Calculated properties

C8H14ClN3O4 in P-1 | r²SCAN+rVV10 | V/N 9 Å³ per atom
Ba6SbS4 in Cmcm | r²SCAN+rVV10 | S 3p electron count per atom (filled states) 5.5 | DOS-weighted average of E − E_F over occupied S 3p states -3.54 eV
HfRh8Sb2 in Immm | r2SCAN | spectral width of the indefinite-permittivity range 0.00 eV | absorptive part ε_2 of the interband dielectric function averaged from 800 to 2500 nm 59
MgZr2Cu6 in P6/mmm | r2SCAN (remark: metallic, and in good metals electrons carry most of the heat) | K/G 2.98 | P-wave velocity V_P 4.69 km s⁻¹ | speed of sound (transverse waves) 2.26 km s⁻¹ | average sound speed v_avg 2.54 km s⁻¹ | Debye temperature 307 K | lower limit of lattice thermal conductivity 0.85 W/m-K
Ca3Pd2P4 in C2/m | r2SCAN | color coordinate L* 66 | colour parameter a* 1 | b* coordinate in CIELAB colour space -5 | chroma in the CIE L*a*b* colour space 5
δ-GaSe | r²SCAN+rVV10 | Ga 4s electron count per atom (filled states) 1.1 | Ga 4s-band center vs. VBM (occupied states) -6.89 eV | Ga 4p electron count per atom (filled states) 1.8 | Se 4p electron count per atom (filled states) 4.4 | Se 4p-band center vs. VBM (occupied states) -3.30 eV
Hf8Bi in I4/mmm | r2SCAN | plasma energy ħω_p 2.84 eV | r.m.s. Fermi speed 3.01 ×10⁵ m/s | product of electrical resistivity ρ and carrier mean free path λ 19.8 ×10⁻¹⁶ Ω m² | lowest plasma frequency ω_p 2.73 eV | ω_p,max 2.90 eV | ρλ along the most favorable axis 19.1 ×10⁻¹⁶ Ω m²
Y4GeTe3 in Cmmm | r²SCAN+rVV10 (remark: metallic, and in good metals electrons carry most of the heat) | K/G 1.67 | P-wave velocity V_P 4.48 km s⁻¹ | speed of sound (transverse waves) 2.59 km s⁻¹ | average sound speed v_avg 2.87 km s⁻¹ | Debye temperature 281 K | lower limit of lattice thermal conductivity 0.58 W/m-K
C16H22CuN4O10 in P-1 | r²SCAN+rVV10 | formation enthalpy -0.5 eV per atom
C13H15Cl4NO4 in P21 | r²SCAN+rVV10 shifted to the HSE06 gap | energy at which direct absorption first reaches 1 per micrometre 4.65 eV | calculated onset–gap separation (E_onset − E_gap) 0.04 eV | energy at which direct absorption first reaches 10 per micrometre 4.65 eV | α_dir(589 nm) 0.00 per μm | theoretical maximum power conversion efficiency of a 0.5 μm thick solar cell from direct absorption 0.0 %
Ca2Ir5InSi2 in P4/mbm | r2SCAN | color coordinate L* 81 | colour parameter a* -2 | b* coordinate in CIELAB colour space 12 | chroma in the CIE L*a*b* colour space 12
Mn4Ni15Si in P4/mmm | r2SCAN | mean Bader charge on manganese atoms 0.68 e | mean Bader charge on nickel atoms -0.21 e | mean Bader charge on silicon atoms 0.42 e
Y2Pd9Sb in P4/mmm | r2SCAN | N_4d(E_F) of Y in states/(eV·Y atom) 0.18 | N_4d(E_F) of Pd in states/(eV·Pd atom) 0.079 | N_5s(E_F) of Sb in states/(eV·Sb atom) 0.011 | N_5p(E_F) of Sb in states/(eV·Sb atom) 0.25
Tl6SBr4 in P4/mnc | r²SCAN+rVV10 | pressure derivative of the band gap -152 meV/GPa | calculated band gap volume deformation potential 3.03 eV | calculated rate of change of the minimum vertical gap with the natural logarithm of volume 3.03 eV | incompressibility K 19.9 GPa
LaBN2 in R-3c | r2SCAN | V/N 13 Å³ per atom [experiment: LaBN2 (P-1): volume 12.64 Å³/atom (diffraction)]
CuIn2 in Fddd | r2SCAN | N_3d(E_F) of Cu in states/(eV·Cu atom) 0.081 | N_5s(E_F) of In in states/(eV·In atom) 0.11 | N_5p(E_F) of In in states/(eV·In atom) 0.29
KSn3Br7 in C2/m | r²SCAN+rVV10 | mean Bader charge on potassium atoms 0.88 e | mean Bader charge on tin atoms 1.20 e | mean Bader charge on bromine atoms -0.64 e
MgAgAu2Zn2 in P-3m1 | r2SCAN | mean Bader atomic volume of magnesium 5.7 Å3 | mean Bader atomic volume of silver 18.2 Å3 | mean Bader atomic volume of gold 24.2 Å3 | mean Bader atomic volume of zinc 13.1 Å3
Li2SrUTe4 in P2/m | r²SCAN+rVV10 | Li–Te nearest-neighbor distance 3.00 angstrom | U–Te nearest-neighbor distance 3.02 angstrom | Sr–Te nearest-neighbor distance 3.25 angstrom
SmCuSn in P63mc | r2SCAN | mean Bader charge on samarium atoms 1.47 e | mean Bader charge on copper atoms -0.57 e | mean Bader charge on tin atoms -0.91 e
C11H11N3O in P-1 | r²SCAN+rVV10 | V/N 9 Å³ per atom
HfPtSi2 in Cmcm | r2SCAN | Fermi-level density of states g(E_F) in the presence of SOC 0.14 per eV per atom | cohesive energy including spin-orbit coupling 5.89 eV per atom
RaHfF6 in R-3m | r2SCAN | formation enthalpy -4.1 eV per atom
AgTe2S4 in C2/m | r²SCAN+rVV10 | color coordinate L* 72 | colour parameter a* 3 | b* coordinate in CIELAB colour space -5 | chroma in the CIE L*a*b* colour space 6